Formula, Space group, Case, Theory, Remark, Result, observed
BaH₂ (barium dihydride), P4/nmm, -, r²SCAN+rVV10, -, ΔH_f -0.64 eV per atom, BaH2 (Pnma): formation enthalpy = -40.8 kcal/mol (298 K)
Rb2CuCl4·2H2O, P42/mnm, -, r²SCAN+rVV10, -, ΔH_f -1.41 eV per atom, -
LiPbF3, Cmcm, -, r²SCAN+rVV10, -, magnetic moment 0.00 μ_B/atom, -
anti-Th3P4-type Gd₄Bi₃, -, -, r²SCAN+rVV10, -, average volume per atom 29.8 Å^3/atom, -
Cs₃InCl₆, P2₁/c, -, r²SCAN+rVV10, -, average volume per atom 35.6 Å^3/atom, -
Gd₃O₃N, Cmcm, -, r2SCAN meta-GGA, -, ΔH_f -3.07 eV per atom, -
LiAlP₂O₇, P2₁, -, HSE06 hybrid DFT, -, calculated VBM–CBM gap 7.70 eV, -
Co₃O₄ (cobaltosic oxide), P6₃mc, -, r2SCAN meta-GGA, -, largest atomic magnetic moment 2.35 μ_B; μ_0M 0.00 T; FM stabilisation energy against the most favourable competing order -14 meV per magnetic atom, "Co3O4 (spinel): ordered moment = 3.26 μB (for Co, 4.2 K, tetrahedral Co2+ site)"
Ni₃Co₂Se₅, C2, -, r2SCAN meta-GGA, -, magnetic moment 0.00 μ_B/atom, -
Hg₃MnTe₂Cl₄, C2/m, -, r²SCAN+rVV10, -, largest atomic magnetic moment 4.39 μ_B; μ_0M 0.00 T; FM stabilisation energy against the most favourable competing order -37 meV per magnetic atom, -
Sc3Al2N4, P3m1, -, r2SCAN meta-GGA, -, average volume per atom 11.9 Å^3/atom, -
LaPtAuSn, F-43m, -, DFT (PBE), -, magnetic moment 0.00 μ_B/atom, -
iron orthovanadate-IV, -, -, r²SCAN+rVV10, -, largest atomic magnetic moment 3.74 μ_B; μ_0M 0.00 T; FM stabilisation energy against the most favourable competing order -51 meV per magnetic atom, "FeVO4 (P-1): ordered moment = 4.51 μB (for Fe, the largest of three sites, along the ellipse's major axis, at 2 K, by neutron diffraction)"
BeO, Fm-3m, -, r2SCAN meta-GGA, -, density 3.50 g/cm³; E_hull (compound itself excluded from the hull) 504 meV per atom; cohesive energy (E_coh) 5.79 eV per atom, "BeO (P63mc): density = 3.01 g/cm³ (theoretical density), cohesive energy = 269 kcal/mol (298 K)"
SrNi, P63/mmc, "double counting: fixed, kelvin: 600", PBEsol+DMFT at 600 K with a fixed double counting, -, "smaller of the magnetic-ion shares of the valence and conduction band edge states in DMFT, taken as 0 when no gap exists or a wide band sets it 0.0 %", -
LaB₃O₆ (lanthanum metaborate), P2₁, -, HSE06 hybrid DFT, -, calculated VBM–CBM gap 7.16 eV, -
HfRhSn, P-62m, -, r2SCAN meta-GGA, -, average volume per atom 18.7 Å^3/atom, -
TlYTe₂, R-3m, -, r²SCAN+rVV10, -, ΔH_f -1.24 eV per atom, -
Li₄NbS₂Cl₃, P6₃/mmc, -, r²SCAN+rVV10, -, ΔH_f -1.87 eV per atom, -
FeOF, Pmn21, -, r²SCAN+U, -, largest atomic magnetic moment 3.86 μ_B; μ_0M 0.00 T; FM stabilisation energy against the most favourable competing order -227 meV per magnetic atom, "FeOF (P42/mnm): ordered moment = 4.8 μB (for Fe, 4.2 K)"
BeCO₃ (beryllium carbonate), P2₁3, -, DD-r²SCANH, -, calculated VBM–CBM gap 11.52 eV, -
PbSn₂IF₅, Cm, -, DFT (PBE), -, density 5.42 g/cm³; E_hull (compound itself excluded from the hull) 12 meV per atom; cohesive energy (E_coh) 3.83 eV per atom, -
Cs₂InH₃, P-3m1, -, HSEsol, -, ΔH_f -0.20 eV per atom, -
Mg₆RuO₈, Fm-3m, "double counting: following, kelvin: 1200", "PBEsol+DMFT at 1200 K, paramagnetic", -, "E_g (DMFT, paramagnetic) 1.2 eV; DMFT long-time local moment along one axis in the paramagnetic state, maximum over sites 1.7 μ_B; maximum DMFT instantaneous local moment √⟨m_z²⟩ 2.05 μ_B", -
9R-caesium nickel fluoride, -, -, r²SCAN+U, -, density 5.09 g/cm³, -
Cs₃TlICl₅, F-43m, -, r2SCAN meta-GGA, -, average volume per atom 40.6 Å^3/atom, -
LuAgBr₄, P2/c, -, r²SCAN+rVV10, -, ΔH_f -1.49 eV per atom, -
CoGa₂, P4/mmm, -, r2SCAN meta-GGA, the magnetic order is undecided, magnetic moment 0.00 μ_B/atom, -
RbAgCu₂I₄, P2, -, HSE06 hybrid DFT, -, calculated direct band gap 3.22 eV, -
ZnN₂H₄Te, P2₁, -, DFT (PBE), -, calculated direct band gap 2.11 eV, -
Ag3Bi2O6Cl, P-31m, -, r²SCAN+rVV10, -, magnetic moment 0.00 μ_B/atom, -
AgAuS, I4₁/amd, -, r2SCAN meta-GGA, -, average volume per atom 25.3 Å^3/atom, -